Within DFT-LDA, SnSi3 (P-4m2) is found to have an average volume per atom of 22.7 Å³ per atom.
PbSn (I-4m2) was studied in DFT (PBE), where its lattice parameter along the a axis equals 6.114 Å, its unit cell dimension c equals 3.305 Å, its theoretical density equals 8.760 g/cc and its mean nearest-neighbor separation equals 3.167 Å.
Within DFT (PBE), Ga3Al2As3Sb2 (I-4m2, #119) is found to have an average volume per atom of 26.2 Å³ per atom.
Within DFT (PBEsol), Mg3Cd5S7Se (P3m1, #156) is found to have an average volume per atom of 24.2 Å³ per atom.
Cs2KLiCl4 (P4mm, #99) was studied in rSCAN (remark: doubtful), where its mh* (harmonic average over directions) equals 1.825 mₑ.
ScGa2AlO6 (R3, #146) was studied in SevenNet-l3i5 (machine-learned potential), where its modulus of rigidity (Hill average) equals 85.08 GPa, its polycrystalline Young's modulus (Hill) equals 222.4 GPa, its elastic stiffness c11 equals 342.6 GPa, its elastic stiffness c12 equals 163.4 GPa, its elastic stiffness c13 equals 110.3 GPa and its elastic stiffness c33 equals 293.3 GPa.
When Sr2GaSbO6 (B-site ordered tetragonal double perovskite, I4/m) is measured, the band gap is 3.83 eV (powder, 300 K, diffuse reflectance). Within HSE06@PBE, cubic double perovskite Sr2GaSbO6 is found to have a theoretical Eg of 2.80 eV.
ZrMoCu6 (Pmm2, #25) was studied in PW91 (remark: doubtful: it includes the strain energy of another functional's geometry), where its E_f equals 0.06 eV atom⁻¹.
Within PET-MAD-S 1.6 (machine-learned potential), Ca3BN2Br3 (R32) (+3% biaxial strain in the (0001) plane) is found to have an average volume per atom of 25.9 Å³ per atom.
Experimentally, InN (wurtzite, P63mc) has a bulk modulus of 125.5 GPa (fitted with unusually high pressure derivative 12.7, angle-dispersive X-ray diffraction). Within MACE-MPA-0 (machine-learned potential), InN (F-43m, #216) is found to have a bulk modulus K of 112 GPa.
Within PET-OMat-S (machine-learned potential), Ag3Cu3Pb2 (Pmm2, #25) is found to have a modulus of rigidity (Hill average) of 11.06 GPa, a polycrystalline Young's modulus (Hill) of 31.16 GPa, a VRH Poisson's ratio of 0.408, an isotropic aggregate VP of 2.641 km s⁻¹, a polycrystalline transverse sound velocity of 1.039 km s⁻¹ and a Debye temperature (elastic) of 131.8 K.
A two-dimensional (2D) nanosheet of TaMoS4 (uniaxially strained in-plane by +1%, normal to a shortest lattice vector, remaining dimensions unchanged) was studied in DFT (PBE), where its average DOS within approximately ±0.2 eV of the Fermi level equals 0.436 states/eV per atom, its elastic strain energy equals 1.130 meV atom⁻¹ and its uniaxial stress (tension positive) equals 1.229 N/m.
Within DFT (PBE), VAlO3 (R32, #155) (remark: doubtful: it includes the strain energy of another functional's geometry) is found to have an E_f of -2.59 eV atom⁻¹.
NbFeB (P-62m, #189) was studied in DFT (PBEsol) (remark: doubtful), where its largest atomic spin magnetic moment equals 0.004 μB.
Within DFT (PBEsol), TaCrAlC (P63mc) is found to have a theoretical Eg of 0.00 eV.
MnP2FeO6 (R3) was studied in SevenNet-l3i5 (machine-learned potential), where its average volume per atom equals 17.4 Å³ per atom.
Ba2FeNbO6 (P4/mmm, #123) (biaxially strained by -3% in the (110) plane, cell otherwise fixed) was studied in AM05 (remark: not the ground state), where its theoretical Eg equals 0.00 eV.
Experimentally, WP (Pnma) has a volume of 14.39 Å³/atom (diffraction). WP (P-6m2, #187) was studied in r2SCAN meta-GGA, where its average volume per atom equals 14.5 Å³ per atom.
NbWAsP3 (Cm, #8) was studied in r2SCAN+rVV10 (remark: doubtful: it includes the strain energy of another functional's geometry), where its E_f equals -0.51 eV atom⁻¹.
Within DFT (PBE), Li2CaI4 (P-42m, #111) is found to have a theoretical density of 3.199 g/cc, a mean nearest-neighbor separation of 2.836 Å, a lattice parameter along the a axis of 6.528 Å, a unit cell dimension c of 6.841 Å and a ⟨d⟩ from the Ca site to its 4 NNs of 3.017 Å.
In the lab, FeSb2 (Pnnm) shows a highest zone-centre phonon of 269 cm⁻¹ (orthorhombic Pnnm, single crystal, 295 K, polarized infrared reflectance). FeSb2 (Pnnm, #58) was studied in r2SCAN meta-GGA (remark: without LO-TO splitting), where its highest phonon wavenumber at q = 0 (without LO–TO splitting) equals 288 cm⁻¹.
Within DFT-LDA, ZrTiGe2 (R-3m, #166) (under uniaxial strain of +1.6% in the [0001] direction) is found to have an average DOS within approximately ±0.2 eV of the Fermi level of 0.283 states/eV per atom, a mean Fermi velocity ⟨vF⟩ of 3.881 10⁵ m/s, an elastic strain energy of 0.537 meV atom⁻¹ and a σ (uniaxial, tension positive) of 0.649 GPa.
As measured, unstrained C (diamond, Fd-3m) has a smallest direct gap of 7.3 eV. lonsdaleite (C) (P63/mmc) (-2% biaxial strain in the (0001) plane) was studied in GW (G0W0 from PBE), where its theoretical lowest direct bandgap equals 6.599 eV.
Within DFT (PBEsol), Mg2Zn5O7 (Cm, #8) (biaxial ε∥ = +2.4%, (001) plane) is found to have a theoretical Eg of 1.13 eV.
Within DFT (PBEsol), ScInGa2O6 (P3m1, #156) (biaxial ε∥ = -0.5%, (0001) plane) is found to have an out-of-plane strain normal to (0001) of 0.375 %.
When CdO (Fm-3m) is measured, the optical gap is 2.3 eV (undoped). rocksalt CdO was studied in HSE06 hybrid DFT, where its theoretical Eg equals 0.86 eV.
In experiments on Bi2Al4O9 (Pbam), the volume is 11.90 Å³/atom (diffraction). Within PET-OMat-S+D3(BJ) (machine-learned potential), mullite-type Bi2Al4O9 is found to have an average volume per atom of 12.0 Å³ per atom.
Within DFT (PBEsol), WC-type MoN is found to have an average DOS within approximately ±0.2 eV of the Fermi level of 0.529 states/eV per atom and a mean Fermi velocity ⟨vF⟩ of 6.441 10⁵ m/s.
Within AM05, SrTiO3 (Pm-3m, #221) (lattice parameters set to SrSnO3 values) (remark: doubtful) is found to have a mh* (harmonic average over directions) of 1.255 mₑ.
Hf2PbSiO8 (I-4m2) was studied in r2SCAN meta-GGA, where its theoretical lowest direct bandgap equals 2.652 eV.
Within DFT (PBE), Hf2CN (P4/mmm, #123) is found to have a bulk modulus K of 257 GPa.
Experiment gives unstrained FeF2 (P42/mnm) an ordered moment of 4.05 μB (for Fe, at a low temperature). Within r2SCAN meta-GGA, rutile FeF2 (biaxial ε∥ = +2%, (001) plane) is found to have a largest atomic spin magnetic moment of 3.683 μB, an elastic strain energy of 3.014 meV atom⁻¹ and a direction-averaged in-plane stress σip (positive for tension) of 2.341 GPa.